MgCu2SiS4 in Pmn21 (-2.4% biaxial strain in the (010) plane) was studied in DFT (r2SCAN), where its a-axis length equals 7.363 Å, its unit-cell parameter b equals 6.562 Å, its unit-cell parameter c equals 6.022 Å, its volumetric mass density equals 3.513 g cm⁻³, its mean NN distance equals 2.200 Å and its minimum first-shell distance around S equals 2.126 Å. Measurements on MgCu2SiS4 (Pmn21) find a = 7.563, b = 6.448, c = 6.179 Å (single crystal, single-crystal X-ray diffraction, on the paper's own axes). Measurements on unstrained MgCu2SiS4 (orthorhombic, Pmn21) find a density of 3.392 g/cm³ (from X-ray cell).

Cl$_2$FOP in P2$_1$/c (at 4 GPa) was studied in r2SCAN+D3(BJ), where its a-axis length equals 8.482 Å, its unit-cell parameter b equals 5.371 Å, its unit-cell parameter c equals 8.389 Å, its volumetric mass density equals 2.644 g cm⁻³, its mean NN distance equals 1.674 Å and its minimum first-shell distance around P equals 1.454 Å.

PtS$_2$Se$_2$Ti in P3m1 (-3% uniaxial strain along [1-100]) was studied in r2SCAN+D3(BJ), where its a-axis length equals 3.484 Å, its unit-cell parameter c equals 11.42 Å, its volumetric mass density equals 6.313 g cm⁻³, its mean NN distance equals 2.428 Å, its minimum first-shell distance around Se equals 2.461 Å and its maximum first-shell Se–neighbour separation r$_{max}$ equals 2.581 Å.

Within hybrid DFT (HSE06), TeZn in P6$_3$mc is found to have an a-axis length of 4.342 Å, a unit-cell parameter c of 21.32 Å, a volumetric mass density of 5.522 g cm⁻³, a mean NN distance of 2.660 Å, a minimum first-shell distance around Te of 2.659 Å and a maximum first-shell Te–neighbour separation r$_{max}$ of 2.669 Å. When TeZn (cubic, F-43m) is measured, the density is 5.67 g/cm³ (single crystal).

IrCuAl2 in Fm-3m was studied in DFT (r2SCAN), where its a-axis length equals 5.972 Å, its volumetric mass density equals 9.657 g cm⁻³ and its mean NN distance equals 2.586 Å.

K$_2$LiNaSe$_4$Zn$_2$ in C222 was studied in hybrid DFT (HSE06), where its a-axis length equals 5.982 Å, its unit-cell parameter b equals 13.97 Å, its unit-cell parameter c equals 5.983 Å, its volumetric mass density equals 3.685 g cm⁻³ and its mean NN distance equals 2.734 Å.

AlPtZr in P$\bar{6}$2m was studied in DFT (PBEsol), where its a-axis length equals 7.026 Å, its unit-cell parameter c equals 3.675 Å, its volumetric mass density equals 9.934 g cm⁻³ and its mean NN distance equals 2.672 Å.

SSb$_4$Se$_4$Te in P2/m (-1% biaxial strain in the (001) plane) was studied in r2SCAN+D3(BJ), where its a-axis length equals 6.901 Å, its unit-cell parameter b equals 4.002 Å, its unit-cell parameter c equals 10.10 Å, its volumetric mass density equals 5.870 g cm⁻³, its mean NN distance equals 2.801 Å and its minimum first-shell distance around Te equals 3.033 Å.

Sr2PtAl in R3m was studied in DFT (r2SCAN), where its a-axis length equals 4.335 Å, its unit-cell parameter c equals 25.12 Å, its volumetric mass density equals 4.841 g cm⁻³ and its mean NN distance equals 2.909 Å.

Within DFT (r2SCAN), AlGaLa$_2$ in C2 is found to have an a-axis length of 4.645 Å, a unit-cell parameter b of 11.59 Å, a unit-cell parameter c of 4.284 Å, a volumetric mass density of 5.394 g cm⁻³, a mean NN distance of 2.949 Å and a mean Ga–neighbor distance (2 nearest neighbors) of 2.622 Å.

Cu$_2$Rh in P$\bar{3}$m1 was studied in DFT (r2SCAN), where its a-axis length equals 2.619 Å, its unit-cell parameter c equals 6.270 Å, its volumetric mass density equals 10.26 g cm⁻³ and its mean NN distance equals 2.542 Å.

Cs$_2$F$_6$NaZn in Fm$\bar{3}$m (at 8 GPa) was studied in DFT (r2SCAN), where its a-axis length equals 8.328 Å, its volumetric mass density equals 5.385 g cm⁻³, its mean NN distance equals 2.165 Å, its minimum first-shell distance around Cs equals 2.948 Å, its maximum first-shell Cs–neighbour separation r$_{max}$ equals 2.948 Å and its relative change in volume ΔV/V$_0$ equals -12.30 %.

Within DFT (PBEsol), LaCu2BiO2Se2 in P4mm is found to have an a-axis length of 3.964 Å, a unit-cell parameter c of 8.728 Å, a volumetric mass density of 8.049 g cm⁻³ and a mean NN distance of 2.397 Å.

Within DFT (r2SCAN), Ru2Rh4In5Ga in I4mm is found to have an a-axis length of 4.492 Å, a unit-cell parameter c of 18.97 Å, a volumetric mass density of 10.91 g cm⁻³, a mean NN distance of 2.716 Å, a minimum first-shell distance around Ga of 2.646 Å and a maximum first-shell Ga–neighbour separation r$_{max}$ of 3.212 Å.

1T-TiS2 in P-3m1 (-1% uniaxial strain along [11-20]) was studied in r2SCAN+D3(BJ), where its a-axis length equals 3.400 Å, its unit-cell parameter c equals 5.708 Å, its volumetric mass density equals 3.274 g cm⁻³, its mean NN distance equals 2.409 Å, its minimum first-shell distance around Ti equals 2.409 Å and its maximum first-shell Ti–neighbour separation r$_{max}$ equals 2.418 Å. Experimentally, unstrained TiS2 (C6, P-3m1) has a = 3.407, c = 5.695 Å (298 K, Ti1+xS2, x near 0). Experimentally, unstrained TiS2 (P-3m1) has a density of 3.22 g/cm³ (293 K).

orthorhombic Ba$_2$In$_2$O$_5$ (+2.4% uniaxial strain along [100]) was studied in DFT (r2SCAN), where its a-axis length equals 17.11 Å, its unit-cell parameter b equals 6.067 Å, its unit-cell parameter c equals 5.942 Å, its volumetric mass density equals 6.291 g cm⁻³, its mean NN distance equals 2.217 Å and its minimum first-shell distance around In equals 2.055 Å. In experiments on Ba2In2O5 (Ima2), a = 16.754, b = 6.105, c = 5.973 Å (diffraction, on the paper's own axes).

AlGaHgS$_3$Se in P1 (-2% biaxial strain in the (010) plane) was studied in DFT (r2SCAN), where its a-axis length equals 5.509 Å, its unit-cell parameter b equals 5.770 Å, its unit-cell parameter c equals 6.348 Å, its volumetric mass density equals 4.855 g cm⁻³, its mean NN distance equals 2.320 Å and its minimum first-shell distance around Hg equals 2.554 Å.

Ag$_2$SSe$_3$SiZn in Cm was studied in hybrid DFT (HSE06), where its a-axis length equals 7.744 Å, its unit-cell parameter b equals 7.860 Å, its unit-cell parameter c equals 7.282 Å, its volumetric mass density equals 5.099 g cm⁻³, its mean NN distance equals 2.332 Å and its β (conventional cell) equals 121.8 °.

Al$_2$Ga$_2$SeTe$_5$ in Cm was studied in r2SCAN+D3(BJ), where its a-axis length equals 21.06 Å, its unit-cell parameter b equals 4.049 Å, its unit-cell parameter c equals 6.591 Å, its volumetric mass density equals 5.380 g cm⁻³, its mean NN distance equals 2.570 Å and its β (conventional cell) equals 90.83 °.

Within DFT (r2SCAN), ZrAg2In in F-43m is found to have an a-axis length of 6.781 Å, a volumetric mass density of 8.986 g cm⁻³ and a mean NN distance of 2.936 Å.

Co$_3$Si in P6$_3$/mmc (+2.4% uniaxial strain along [0001]) was studied in DFT (r2SCAN), where its a-axis length equals 4.867 Å, its unit-cell parameter c equals 4.003 Å, its volumetric mass density equals 8.287 g cm⁻³, its mean NN distance equals 2.429 Å, its minimum first-shell distance around Co equals 2.427 Å and its maximum first-shell Co–neighbour separation r$_{max}$ equals 2.447 Å. In experiments on unstrained Co3Si (P63/mmc), a = 4.98, c = 4.07 Å (powder).

BBrClI in P2$_1$/m was studied in HSE06+D3, where its a-axis length equals 6.718 Å, its unit-cell parameter b equals 7.349 Å, its unit-cell parameter c equals 6.756 Å, its volumetric mass density equals 2.869 g cm⁻³, its mean NN distance equals 1.867 Å and its β (conventional cell) equals 118.6 °.

Within DFT (PBEsol), H$_2$Li$_2$OS in Pmn2$_1$ is found to have an a-axis length of 5.508 Å, a unit-cell parameter b of 4.554 Å, a unit-cell parameter c of 5.141 Å, a volumetric mass density of 1.647 g cm⁻³ and a mean NN distance of 1.440 Å.

HgMg$_2$O$_3$ in C2/m was studied in hybrid DFT (HSE06), where its a-axis length equals 3.116 Å, its unit-cell parameter c equals 25.28 Å, its volumetric mass density equals 6.963 g cm⁻³, its mean NN distance equals 2.036 Å and its mean Mg–neighbor distance (6 nearest neighbors) equals 2.123 Å.

Within DFT (r2SCAN), CdAlBiTe in Cm is found to have an a-axis length of 7.874 Å, a unit-cell parameter b of 4.546 Å, a unit-cell parameter c of 7.946 Å, a volumetric mass density of 5.887 g cm⁻³, a mean NN distance of 2.735 Å and a mean Cd–neighbor distance (4 nearest neighbors) of 2.853 Å.

Al$_4$As$_2$PSb in P$\bar{4}$2m was studied in DFT (r2SCAN), where its a-axis length equals 5.753 Å, its unit-cell parameter c equals 5.748 Å, its volumetric mass density equals 3.583 g cm⁻³ and its mean NN distance equals 2.455 Å.

Ga$_2$In$_2$S$_3$Se in P3m1 (at 3 GPa) was studied in r2SCAN+D3(BJ), where its a-axis length equals 3.693 Å, its unit-cell parameter c equals 15.49 Å, its volumetric mass density equals 4.939 g cm⁻³ and its mean NN distance equals 2.435 Å.

Within DFT (r2SCAN), Mg3Y3Zn2Al in P-62m is found to have an a-axis length of 7.640 Å, a unit-cell parameter c of 4.110 Å, a volumetric mass density of 3.976 g cm⁻³ and a mean NN distance of 2.923 Å.

BiSbSe2Te in P21/m was studied in r2SCAN+D3(BJ), where its a-axis length equals 7.247 Å, its unit-cell parameter b equals 4.168 Å, its unit-cell parameter c equals 10.23 Å, its volumetric mass density equals 6.808 g cm⁻³, its mean NN distance equals 2.822 Å and its β (conventional cell) equals 103.4 °.

Within DFT (r2SCAN), Heusler Co$_2$FeGa is found to have an a-axis length of 5.671 Å, a volumetric mass density of 8.865 g cm⁻³, a mean NN distance of 2.456 Å, a minimum first-shell distance around Co of 2.456 Å and a maximum first-shell Co–neighbour separation r$_{max}$ of 2.456 Å. In the lab, it shows a = 5.737 Å.

alpha-O$_7$V$_2$Zn$_2$ (+2% biaxial strain in the (001) plane) was studied in DFT (r2SCAN), where its a-axis length equals 7.616 Å, its unit-cell parameter b equals 8.429 Å, its unit-cell parameter c equals 9.991 Å, its volumetric mass density equals 3.863 g cm⁻³, its mean NN distance equals 1.744 Å and its minimum first-shell distance around O equals 1.661 Å. In the lab, O7V2Zn2 (alpha, monoclinic, C2/c) shows a = 7.428, b = 8.329, c = 10.089 Å (300 K, powder XRD, on the paper's own axes).

Within DFT (r2SCAN), Zr2Sb in I4/mmm is found to have an a-axis length of 4.140 Å, a unit-cell parameter c of 15.89 Å, a volumetric mass density of 7.421 g cm⁻³, a mean NN distance of 2.933 Å and a mean Zr–neighbor distance (5 nearest neighbors) of 2.962 Å.